Calculated properties

At the r2SCAN+D3(BJ) level, WMoS3Se (Cm) (sheared by +2.25% between the [001] and [010] axes) shows a strain energy per atom of 2.575 meV/atom and a tangential stress of 1.972 GPa.
According to DFT-LDA, Pb2HgSe3 (Immm) has a formation energy of -0.36 eV per atom.
According to DFT-LDA, MnCl2 (manganous chloride) (C2/m) (constrained to the MnBr2 lattice) has a magnetic moment per atom of 0.00 μB/atom.
At the DFT (PBEsol) level, PdAu (R-3m) (biaxially strained by +1.6% in the (0001) plane) shows a perpendicular strain ε_⊥ along the (0001) normal of -1.570 %.
At the SevenNet-l3i5 (machine-learned potential) level, Hg2Zn5S6Te (R3m) shows a mean atomic volume of 23.4 Å³/atom.
According to DFT (r2SCAN), ordered Hf0.5Ti0.5O2 (Cm) has a static relative permittivity of 39.1. In experiments on Hf0.5Ti0.5O2 (phase not stated), the static permittivity is 34.6 (ceramic, furnace-cooled (low) form).
According to HSEsol, InB2P3 (Fmm2) has a calculated energy band gap of 0.00 eV.
According to PBE+U, SrBi2Ni2O7 (C2) has a largest atomic spin magnetic moment of 2.040 μB.
According to DFT (PBE), Sm2Fe4NiB4 (C2/m) has a cell length a of 9.923 Å, a lattice parameter b of 4.925 Å, a c of 6.979 Å and a β (conventional cell) of 126.6 deg.
According to PBE+D3(BJ), NbWO4 (P-6m2) (+1.5% biaxial strain in the (0001) plane) has a mean atomic volume of 12.2 Å³/atom.
According to DFT (PBEsol), CdMnO3 (I4/mcm) has a theoretical density of 7.056 g/cc, an average nearest-neighbor distance ⟨d_NN⟩ of 1.966 Å, a cell length a of 5.228 Å, a c of 7.416 Å and a mean Cd-site bond distance (CN = 8) of 2.455 Å.
According to PET-OMat-S (machine-learned potential), TaN (tantalum(III) nitride) (P6_3/mmc) has a mean atomic volume of 10.7 Å³/atom. Measurements on it find a volume of 9.89 Å³/atom (diffraction).
According to PW91, EuNaInHg (P4/nmm) has a magnetic moment per atom of 1.78 μB/atom.
According to DFT (PBEsol), CdZnGa4O8 (F-43m) has a formation energy of -1.80 eV per atom.
According to DFT (PBEsol), alpha-scandium (remark: without LO-TO splitting) has a maximum zone-center phonon frequency (no LO-TO splitting) of 235 cm-1. In experiments on it, the highest zone-centre phonon is 230.5 cm⁻¹ (inelastic neutron scattering).
According to DFT (PBEsol), CSi3 (P3m1) (+2.4% strain applied along the [0001] axis) has an average lateral strain of -1.145 %.